| Compound | Symmetry | System | Theory | Remark | Result | expt. |
|---|---|---|---|---|---|---|
| C13H10N4O5 | C2 | -1.5% biaxial strain in the (010) plane | HISS | - | calculated min. direct gap 3.401 eV | - |
| SeO2 | P212121 | +2.4% shear strain between [100] and [001] | MGGAC | - | calculated min. direct gap 4.252 eV | - |
| C4H8N10O8 | P-1 | at 2 GPa | rVV10 | - | calculated min. direct gap 2.526 eV | - |
| C4H5NO4S | P-1 | - | B3LYP | - | calculated min. direct gap 5.348 eV | - |
| C2H5NO2 | P2_1 | at 4 GPa | r2SCAN+D3(BJ) | - | calculated min. direct gap 5.701 eV | - |
| AlBSb2 | R3m | - | HSE06 hybrid DFT | doubtful | calculated min. direct gap 0.411 eV | - |
| HgGaCl4 | P-1 | - | GW (G0W0@r2SCAN) | - | calculated min. direct gap 5.371 eV | - |
| ordered ZrSn0.5Si0.5O4 | Imm2 | - | AM05 | - | calculated min. direct gap 2.460 eV | - |
| SnGeO4 | Cmmm | +2.4% biaxial strain in the (100) plane | GW (G0W0@HSE06) | - | calculated min. direct gap 3.207 eV | - |
| C4H5IN2O | P-1 | -4.5% biaxial strain in the (010) plane | HSE06+D3 | - | calculated min. direct gap 4.885 eV; energy difference ΔE with respect to the unstrained lattice 5.276 meV atom⁻¹; mean in-plane stress (negative in compression) -1.461 GPa | - |
| ordered Pb2SnS1.5Te1.5 | P3m1 | - | HSE06 hybrid DFT | - | calculated min. direct gap 0.620 eV | - |
| Ag2TiTe3 | Cmc2_1 | - | HSE06 hybrid DFT | - | calculated min. direct gap 0.917 eV | - |
| Al5Sb3Se3 | Pmm2 | - | r2SCAN meta-GGA | - | calculated min. direct gap 1.125 eV | - |
| ordered Bi2S1.5Te1.5 | Cm | +1.5% biaxial strain in the (0001) plane | r2SCAN+D3(BJ) | - | calculated min. direct gap 0.472 eV | unstrained Bi2S1.5Te1.5 (alloy, R-3m): band gap 0.2 eV (ARPES at 10-80 K) |
| lead orthostannate (Pb2SnO4) | I4/mmm | at 3 GPa | HSE06 hybrid DFT | - | calculated min. direct gap 3.108 eV; median ħω of optical transitions 7.115 eV | - |
| ordered PbSe0.5S0.5 | P4/mmm | +1.5% biaxial strain in the (001) plane | DFT-LDA | - | calculated min. direct gap 0.290 eV | unstrained PbSe0.5S0.5 (alloy, Fm-3m): band gap 0.33 eV (300 K) |
| HfSeI2 | R3m | - | DFT-LDA | doubtful: it relaxed to a cell whose proportions differ from the given one's by over 8% | calculated min. direct gap 1.387 eV | - |
| K2CaPbBr6 | Fm-3m | - | HSE06 hybrid DFT | - | calculated min. direct gap 4.633 eV; hole effective mass m_h* harmonically averaged over directions 1.143 mₑ; median ħω of optical transitions 8.184 eV | - |
| C14H8Se2 | P21/c | - | B3PW91 | - | calculated min. direct gap 3.590 eV | - |
| lithium gallium nitride (Li3GaN2) | Ia-3 | - | HSE06 hybrid DFT | - | calculated min. direct gap 3.762 eV; hole effective mass m_h* harmonically averaged over directions 0.684 mₑ | optical gap 4.15 eV (optical absorbance) |
| Cs5AuO2Te | P4/mmm | -1.5% uniaxial strain along [001] | HSE06 hybrid DFT | - | calculated min. direct gap 2.252 eV; median ħω of optical transitions 6.987 eV; energy difference ΔE with respect to the unstrained lattice 0.950 meV atom⁻¹; uniaxial stress (+ tensile, − compressive) -0.504 GPa | - |
| MoOBrCl3 | P1 | - | rev-vdW-DF2 | - | calculated min. direct gap 0.914 eV | - |
| wurtzite ZnTe | P63mc | -1.6% biaxial strain in the (10-10) plane | HSE06 hybrid DFT | - | calculated min. direct gap 2.250 eV; hole effective mass m_h* harmonically averaged over directions 0.308 mₑ; energy difference ΔE with respect to the unstrained lattice 4.579 meV atom⁻¹; mean in-plane stress (negative in compression) -1.543 GPa | ZnTe (P63mc): band gap 2.3 eV (nanostructure, micro-photoluminescence of single nanowires at room temperature); unstrained ZnTe (zinc blende, F-43m): hole mass 0.6 m_e (single value) |
| Se7O6F30 | R-3 | - | rVV10 | - | calculated min. direct gap 1.519 eV | - |
| ordered In0.75Ga0.25Te0.5Se0.5 | R3m | +1.2% biaxial strain in the (0001) plane | rev-vdW-DF2 | - | calculated min. direct gap 0.203 eV | - |
| cubic cadmium(II) selenide | F-43m | +0.8% biaxial strain in the (110) plane | GW (G0W0@HSE06) | - | calculated min. direct gap 1.771 eV | unstrained CdSe (sphalerite, F-43m): band gap 1.7 eV (300 K, direct) |
| Ag2BiSbS2Cl4 | Amm2 | - | DD-r2SCANH | - | calculated min. direct gap 1.910 eV; median ħω of optical transitions 5.946 eV | - |
| LaTlSeTe | P-6m2 | - | B3LYP | - | calculated min. direct gap 3.221 eV | - |
| K7In5Sb4O16 | P2 | - | HSE06 hybrid DFT | - | calculated min. direct gap 1.170 eV | - |
| Cd2ZnTe3 | P3m1 | - | HSE06 hybrid DFT | - | calculated min. direct gap 1.675 eV | - |
| ordered IrSnSe0.5S0.5 | Pc | +1.2% biaxial strain in the (010) plane | HSE06 hybrid DFT | - | calculated min. direct gap 1.345 eV; energy difference ΔE with respect to the unstrained lattice 4.996 meV atom⁻¹; mean in-plane stress (negative in compression) 3.400 GPa | - |
| FrAg2CuSe2 | C2/m | - | HSE06 hybrid DFT | - | calculated min. direct gap 3.035 eV; Hill shear modulus 5.75 GPa; polycrystalline Young's modulus (Hill) 14.72 GPa; isotropic Poisson ratio (VRH) 0.281; longitudinal sound velocity v_l (polycrystalline) 1.907 km s⁻¹; transverse acoustic velocity v_T in polycrystalline form 1.053 km s⁻¹ | - |